{"compound": "Al2TeSe", "system": "sheet", "method": "evGW0@r²SCAN", "theoretical band-gap energy [eV]": 3.3}
{"compound": "In2Al3AsSb4", "space_group": "R3m, rhombohedral", "method": "PET-OMat-S (machine-learned potential)", "atomic volume [Å3/atom]": 31}
{"compound": "H8As2ClF", "space_group": "F-43m, cubic", "method": "PBEsol", "remark": "doubtful", "reciprocal of the direction-averaged inverse hole effective mass [m0]": 0.993}
{"compound": "FeCo3Al2", "space_group": "P4/mmm, tetragonal", "method": "MACE-MPA-0 (machine-learned potential)", "K_0 [GPa]": 187}
{"compound": "MgCd5Se6", "space_group": "C222", "method": "LDA", "reciprocal of the direction-averaged inverse hole effective mass [m0]": 0.188}
{"compound": "Li2InGaSSe3", "space_group": "P1", "method": "PBE0", "theoretical band-gap energy [eV]": 3.7}
{"compound": "Hf3ZrO8", "space_group": "P-4m2, tetragonal", "system": "-3% biaxial strain in the (001) plane, other dimensions held", "method": "r2SCAN", "m_e* [m0]": 1.15}
{"compound": "C15 NpNi2", "method": "PBEsol", "atomic volume [Å3/atom]": 14, "measured": "volume = 14.90 Å³/atom (diffraction)"}
{"compound": "Al5P2As2Sb", "space_group": "C2, monoclinic", "system": "on the lattice of Ga5P2As2Sb", "method": "r2SCAN", "Debye temperature from elastic wave velocities [K]": 423.6}
{"compound": "C8H8Fe2N8O4S2", "space_group": "P-1", "method": "HSE12s", "remark": "doubtful: a label or description may not fit the structure that was computed", "theoretical direct band gap [eV]": 2.945}
{"compound": "MgLa2FeSe6", "space_group": "R-3, rhombohedral", "method": "PBEsol", "electronic density of states near the Fermi level (within about 0.2 eV) [states/eV per atom]": 0.687, "electron spin polarization in an energy window around E_F [%]": -63.48, "maximum local spin moment [μ_B]": 1.333}
{"compound": "CsLi3S2", "space_group": "P-4m2", "method": "PBEsol", "E_form [eV atom⁻¹]": -1.0}
{"compound": "Ge2S3Se", "system": "freestanding sheet, on the lattice of Sn2S3Se", "method": "PBEsol", "VBM depth below vacuum [eV]": 6.5}
{"compound": "HfSeTe", "space_group": "P21/m, monoclinic", "method": "HSE06+D3(BJ)", "remark": "doubtful: it includes the strain energy of another functional's geometry", "E_form [eV atom⁻¹]": -1.2}
{"compound": "Ta5NbSi4", "space_group": "P4/m, tetragonal", "method": "PBEsol+DMFT", "maximum long-time d-shell magnetic moment in the paramagnetic phase [μ_B]": 0.140, "largest equal-time local magnetic moment of any d shell [μ_B]": 1.721, "mass enhancement factor": 1.026}
{"compound": "Fe3Co3Ni4", "space_group": "P3m1, trigonal", "method": "PBEsol", "atomic volume [Å3/atom]": 11}
{"compound": "WAu7", "space_group": "I4/mmm, tetragonal", "method": "EAM (force field)", "remark": "doubtful: it relaxed to a cell whose proportions differ from the given one's by over 8%", "G_H [GPa]": 27.49, "polycrystalline Young's modulus (Hill) [GPa]": 78.09, "single-crystal elastic constant C11 [GPa]": 183.1, "single-crystal elastic constant C12 [GPa]": 149.5, "single-crystal elastic constant C13 [GPa]": 156.5, "single-crystal elastic constant C33 [GPa]": 183.2}
{"compound": "GdNiO2", "space_group": "P4/mmm", "method": "HISS", "electronic density of states near the Fermi level (within about 0.2 eV) [states/eV per atom]": 0.055, "electron spin polarization in an energy window around E_F [%]": 84.91, "G_H [GPa]": 71.93, "polycrystalline Young's modulus (Hill) [GPa]": 189.5, "single-crystal elastic constant C11 [GPa]": 375.4, "single-crystal elastic constant C12 [GPa]": 166.6}
{"compound": "YPd2Zn", "space_group": "Pmma, orthorhombic", "method": "r2SCAN", "electronic density of states near the Fermi level (within about 0.2 eV) [states/eV per atom]": 0.439}
{"compound": "NbAg2", "space_group": "P6/mmm", "method": "r2SCAN", "atomic volume [Å3/atom]": 17}
{"compound": "C10H10F6ClN2P", "space_group": "C2/m, monoclinic", "system": "+1.5% shear strain between [100] and [010]", "method": "HSE06+D3", "m_e* [m0]": 3.42}
{"compound": "Ga4AsTe3", "space_group": "Cmmm, orthorhombic", "method": "PET-OMAD-S (machine-learned potential)", "wavenumber of the lowest-lying optical phonon at the Brillouin zone centre (negative if imaginary) [1/cm]": 26.99}
{"compound": "NbAu6Ag", "space_group": "C2/m, monoclinic", "system": "-3.6% uniaxial strain along [001]", "method": "r2SCAN", "lattice constant a [Å]": 9.120, "b-axis length [Å]": 4.209, "unit cell dimension c [Å]": 8.054, "D_calc [g/cm^3]": 16.52, "mean distance to the closest neighbouring atom [Å]": 2.845, "shortest Ag–neighbor distance in the first coordination shell [Å]": 2.871}
{"compound": "Hf2Te3OCl4", "space_group": "Cm, monoclinic", "method": "r²SCAN+D3(BJ)", "atomic volume [Å3/atom]": 26}
{"compound": "Mg3HgTeSe3", "space_group": "Imm2", "method": "mBEEF", "energy relative to the R3m ordering [meV per atom]": 3.358}
{"compound": "Hg3Zn3S4Se2", "space_group": "P3m1, trigonal", "system": "+1.5% uniaxial strain along [11-20], other dimensions held", "method": "r2SCAN", "theoretical band-gap energy [eV]": 0.1}
{"compound": "Ni3PdPt4Pb4", "space_group": "I4mm, tetragonal", "system": "-1.5% biaxial strain in the (100) plane", "method": "r2SCAN", "atomic volume [Å3/atom]": 18}
{"compound": "MgFePd6", "space_group": "P4/mmm, tetragonal", "method": "MVS", "magnetic moment per atom [μ_B/atom]": 0.6}
{"compound": "PbMg7S6Se2", "space_group": "P3m1, trigonal", "method": "HSE06", "theoretical direct band gap [eV]": 2.588, "reciprocal of the direction-averaged inverse hole effective mass [m0]": 4.077}
{"compound": "Sr2MgCl6", "space_group": "C2/m, monoclinic", "method": "rev-vdW-DF2", "E_form [eV atom⁻¹]": -2.4}
{"compound": "Sc9Al3N2", "space_group": "P-3m1, trigonal", "system": "+1.5% biaxial strain in the (0001) plane", "method": "r2SCAN", "lattice constant a [Å]": 6.353, "unit cell dimension c [Å]": 7.638, "D_calc [g/cm^3]": 3.194, "mean distance to the closest neighbouring atom [Å]": 2.403, "shortest Sc–neighbor distance in the first coordination shell [Å]": 2.198, "first-shell Sc bond distance (max.) [Å]": 2.220}
{"compound": "BaAg4Sb2", "space_group": "R-3m, rhombohedral", "method": "HSE06", "remark": "doubtful: it includes the strain energy of another functional's geometry", "E_form [eV atom⁻¹]": -0.4}